DFT results

Q: What does HISS give for C4H7I2NS2 (space group Cc) (at 5 GPa) (remark: doubtful)?
A: The conduction-band effective mass is 4.38 m0.

Task: estimate the r²SCAN+D3(BJ) result for C5H13Cl3N2Zn (space group P21, #4) (pressure: 8 GPa).
Answer: conduction-band effective mass 1.48 m0

Q: What does r²SCAN+D3(BJ) give for Ga2Se2Te (space group I41md) (remark: doubtful)?
A: The conduction-band effective mass is 0.41 m0.

Task: estimate the PBEsol0 result for In2AlGaSe6 (space group P1, #1) (+2.25% uniaxial strain parallel to [001]).
Answer: calculated band gap Eg 2.5 eV

Q: What does r²SCAN give for Na2TiF6 (space group P-31m)?
A: The atomic volume is 13 Å³ per atom.
Experimentally, Na2TiF6 (P-3m1) has a volume of 13.93 Å³/atom (diffraction).

Task: estimate the r²SCAN result for Fe2TeSeS2 (space group Pm).
Answer: near-Fermi-level density of states (DOS, window half-width ≈ 0.2 eV) 0.123 states/eV per atom

Q: What does GGA-PBEsol give for AuGeSb (space group P213)?
A: The near-Fermi-level density of states (DOS, window half-width ≈ 0.4 eV) is 0.373 states/eV per atom.

Task: estimate the r²SCAN result for Cd2AlIn3Se8 (space group R-3m, #166).
Answer: conduction-band effective mass 0.08 m0

Task: estimate the PET-OMat-S (machine-learned potential) result for MoMn3Pd12 (space group P4/mmm, #123).
Answer: atomic volume 15 Å³ per atom

Task: estimate the GGA-PBEsol result for SrRh2O6 (space group P-31m, #162).
Answer: elastic stiffness constant C13 58.21 GPa, elastic stiffness constant C33 86.48 GPa, elastic stiffness constant C44 36.05 GPa, largest local magnetic moment (spin contribution) 0.177 μB, isotropic Poisson ratio (VRH) 0.328 and polycrystalline P-wave velocity 5.211 km s⁻¹

Q: What does GGA-PBEsol give for Ni9ZnSn2 (space group P4/mmm)?
A: The heat of formation is -0.2 eV/atom.

Q: What does DSH give for Mg2Cu4SiGeS6Se2 (space group Cm, #8)?
A: The calculated band gap Eg is 2.6 eV.

Q: What does HSE06 give for AsAl3N2P2 (space group P3m1, #156)?
A: The calculated band gap Eg is 0.0 eV.

Q: What does PET-OMat-S (machine-learned potential) give for V3GaC (space group Pm-3m, #221)?
A: The GH is 41.37 GPa, the Hill-averaged Young's modulus is 115.5 GPa, the elastic stiffness constant C11 is 292.5 GPa, the elastic stiffness constant C12 is 130.2 GPa, the elastic stiffness constant C44 is 25.41 GPa and the isotropic Poisson ratio (VRH) is 0.396.

Q: What does r²SCAN give for bunsenite (NiO) (biaxial ε∥ = -0.8%, (001) plane) (remark: not the ground state)?
A: The atomic volume is 9 Å³ per atom.
In the lab, unstrained NiO (Fm-3m) shows a volume of 9.08 Å³/atom (diffraction).

Task: estimate the SevenNet-l3i5 (machine-learned potential) result for CuGe4Se5 (space group Immm, #71) (remark: without LO-TO splitting).
Answer: highest phonon wavenumber at q = 0 (without LO–TO splitting) 176 cm^-1

Task: estimate the HSE06 result for PtAlIn (space group P4/nmm, #129) (+1.5% uniaxial strain parallel to [100]).
Answer: near-Fermi-level density of states (DOS, window half-width ≈ 0.2 eV) 0.340 states/eV per atom, strain-induced change in total energy 0.583 meV/atom and uniaxial stress (tension positive) 0.889 GPa

Q: What does r²SCAN+rVV10 give for SnPt2SSe5 (space group P3m1, #156)?
A: The lattice parameter a is 3.728 Å, the cell length c is 16.84 Å, the theoretical density is 7.667 g/cm³ and the mean nearest-neighbour distance is 2.556 Å.

Q: What does LDA give for Bi4S3Te3 (space group Cm, #8) (biaxial ε∥ = -1.5%, (0001) plane)?
A: The hole eff. mass (directional harmonic avg.) is 0.336 m0.

Q: What does SevenNet-0 (machine-learned potential) give for Mg2CdZn2S5 (space group I-4m2, #119) (remark: without LO-TO splitting)?
A: The highest phonon wavenumber at q = 0 (without LO–TO splitting) is 354 cm^-1.

Task: estimate the r²SCAN result for kotulskite (PdTe) (space group P63/mmc) (+0.75% shear strain between [1-100] and [0001]).
Answer: near-Fermi-level density of states (DOS, window half-width ≈ 0.2 eV) 0.474 states/eV per atom, mean magnitude of the group velocity on the Fermi surface 5.950 10⁵ m/s, strain-induced change in total energy 0.040 meV/atom and shearing stress (τ) 0.112 GPa

Q: What does GGA-PBEsol give for Fe6CoSi7 (space group P4/mmm, #123)?
A: The elastic stiffness constant C13 is 177.9 GPa, the elastic stiffness constant C33 is 354.9 GPa, the elastic stiffness constant C44 is 99.41 GPa, the largest local magnetic moment (spin contribution) is 0.514 μB, the isotropic Poisson ratio (VRH) is 0.314 and the polycrystalline P-wave velocity is 7.579 km s⁻¹.

Q: What does r²SCAN+rVV10 give for bismuthinite (Bi2S3) (space group Pnma, #62) (pressure: 6 GPa)?
A: The calculated smallest direct gap is 1.289 eV.
Measurements on Bi2S3 (Pnma) find a smallest direct gap of 1.7 eV (electrodeposited film).

Q: What does SCAN give for Si3Bi4 (space group P-43m, #215)?
A: The heat of formation is 0.4 eV/atom.